Computed values

HSE06 gives RbCaF3 [I4/mcm] a calculated bandgap of 8.89 eV. As measured, RbCaF3 (perovskite, Pm-3m) has a band gap of 10.8 eV (impurity luminescence excitation spectrum). PBE gives Mg7V2O9 [P-31m] a calculated bandgap of 1.09 eV. r2SCAN predicts that GeV5O12 [Cmmm] has a calculated bandgap of 0.25 eV. r2SCAN gives Tl3SeF [R3c] a calculated bandgap of 1.27 eV. r2SCAN predicts that LuNiSn [Pnma] has a calculated bandgap of 0.00 eV. HSE06 predicts that ordered Cs0.5Li0.5Cl [I-4m2] has a calculated bandgap of 6.94 eV. r2SCANh predicts that CaCu2S2 [P-3m1] has a calculated bandgap of 2.34 eV. DD-r2SCANH with spin-orbit coupling gives Lu2Si2O7 [C2/m] a calculated bandgap of 8.26 eV. In the lab, Lu2Si2O7 (C2/m) shows an optical gap of 7.15 eV (10 K, exciton peak in synchrotron VUV luminescence excitation).